First-principles data

## GdAsSO2 [#8]
SCAN0 results
net magnetic moment μ: 1.40 Bohr magnetons per atom

## TiScNa2S4 [#10]
optPBE-vdW results
net magnetic moment μ: 0.12 Bohr magnetons per atom

## YbFe2O4 [R-3m]
SOGGA11 results
remark: 4f moments left out
net magnetic moment μ: 1.10 Bohr magnetons per atom

## PdNi3 [#139]
DFT-r2SCAN results
net magnetic moment μ: 0.67 Bohr magnetons per atom
measured: Ni0.75Pd0.25 (alloy, Fm-3m): saturation moment per atom 0.59 μB

## Co4NbMn [#216]
DFT-r2SCAN results
net magnetic moment μ: 1.53 Bohr magnetons per atom

## SnNiRe [#215], pressurized to 10 GPa
DFT-r2SCAN results
net magnetic moment μ: 0.17 Bohr magnetons per atom

## Ag3Ni3Ru2 [#25]
DFT-r2SCAN results
net magnetic moment μ: 0.79 Bohr magnetons per atom

## FePd2Ag [P4/mmm]
WC results
net magnetic moment μ: 0.88 Bohr magnetons per atom